DFT results

calcite-type indium borate
functional: HSE
calculated band gap: 4.70 eV
experimental value: band gap = 5.3 eV (calcite type, powder)

ilmenite magnesium metastannate
functional: DD-r²SCANH with spin-orbit coupling
calculated band gap: 5.94 eV
experimental value: MgSnO3 (phase not stated): optical gap = 3.38 eV (film, direct allowed, spray-deposited from 1:1 Mg:Sn solution, annealed at 500 C, Tauc plot)

Li2MgBr4 in Cmmm
functional: r²SCAN+rVV10
calculated band gap: 5.38 eV

Sr2NdMn3O9 in C2/c
functional: r²SCAN
remark: 4f levels left out
calculated band gap: 0.00 eV

NaMgSb in P4/nmm
functional: HSE
calculated band gap: 1.60 eV

CdAsP in C2
functional: G0W0 with spin-orbit coupling
calculated band gap: 1.25 eV

MnPd3Cu4 in Immm
functional: r²SCAN
calculated band gap: 0.00 eV

In3AlN4 in Cm
functional: HSE
calculated band gap: 1.41 eV

SrB4O7 in Pmn21
functional: r²SCAN
calculated band gap: 8.01 eV
experimental value: optical gap = 10.33 eV (orthorhombic Pmn21, optical absorption edge)

LiC3H2N7·H2O in P-1
functional: HSE
calculated band gap: 4.96 eV

Ti2Si2O7 in C2/m
functional: HSE
calculated band gap: 3.19 eV

strontium trisulfide (SrS3) in Aea2
functional: GW (G0W0@r²SCAN)
calculated band gap: 2.84 eV

B1 silver fluoride
functional: HSE
calculated band gap: 1.36 eV
experimental value: band gap = 2.8 eV (rocksalt, indirect)

SrCaPb6 in P4/mmm
functional: r²SCAN
calculated band gap: 0.00 eV

lithium aluminate (LiAlO2) in I-42d
functional: HSE
calculated band gap: 6.97 eV

colquiriite-type LiCaCrF6
functional: HSE
calculated band gap: 6.07 eV

Sc2NS in P63/mmc
functional: r²SCAN
calculated band gap: 0.00 eV

Al2TeS2 in I41md
functional: DD-r²SCANH with spin-orbit coupling
calculated band gap: 4.13 eV

TaNiP in P-62m
functional: r²SCAN
calculated band gap: 0.00 eV

olivine-type lithium magnesium phosphate
functional: HSE
calculated band gap: 7.60 eV

Li2CaO2 in P-3m1
functional: HSE
calculated band gap: 6.39 eV

α-lithium gallate
functional: evGW0
calculated band gap: 7.16 eV
experimental value: LiGaO2 (Pna21): band gap = 5.2 eV

Ca2P2S6 in P21/c
functional: r²SCAN+rVV10
calculated band gap: 3.47 eV

potassium formate (KHCO2) in Cmcm
functional: HSE
calculated band gap: 6.13 eV

Y2CuGe4O12 in P-1
functional: HSE
calculated band gap: 4.29 eV

MgB9N in R-3m
functional: HSE
calculated band gap: 2.37 eV

CaAl2Se2S2 in Cccm
functional: r²SCAN
calculated band gap: 3.77 eV

AgGa(SO4)2 in C2/m
functional: HSE
calculated band gap: 5.06 eV

MgFeGaO4 in Imma
functional: r²SCAN+U
calculated band gap: 2.13 eV

SrPb2SnTe4 in R-3m
functional: HSEsol
calculated band gap: 1.08 eV

SiSeS in P21/c
functional: HSE
calculated band gap: 3.51 eV

CuCd2GaTe4 in I-42m
functional: HSE
calculated band gap: 1.29 eV